Within HSE06, CsKSi2 (space group I4_1/acd) is found to have a computed least direct gap of 1.96 eV.

Within PBEsol, NiPt3Si4 (space group Pm) is found to have a density of 11.10 g/cm³, an energy above competing phases of 1 meV/atom and a states at Fermi level of 0.26 per eV per atom.

Within r²SCAN+rVV10, the neutral bismuth vacancy in Ba4Bi2S7 (space group R-3m) is found to have a change of the net moment by a vacancy of 0.00 μB.

alpha-titanium sesquioxide was studied in r2SCAN, where its density equals 4.63 g/cm³, its energy above competing phases equals -21 meV/atom, its cohesive energy equals 6.74 eV/atom and its states at Fermi level equals 0.22 per eV per atom. In experiments on it, the density is 4.486 g/cm³ (298 K) and the cohesive energy is 6.641 eV per atom (heats of formation).

Within r2SCAN, neodymium(III) oxide (space group Pnma) (NM calculation) is found to have a volume of 14.7 Å³/atom. When Nd2O3 (P321) is measured, the volume is 15.35 Å³/atom (diffraction).

BaTiW29Al4Ge2B32 (space group Cmmm) was studied in r2SCAN, where its bulk modulus equals 207 GPa.

Au2SiS3 (space group P-1) was studied in r²SCAN+rVV10, where its formation energy equals -0.35 eV/atom.

Within r²SCAN+rVV10, Pd3PtAs8 (space group R-3) is found to have a computed band gap of 0.00 eV.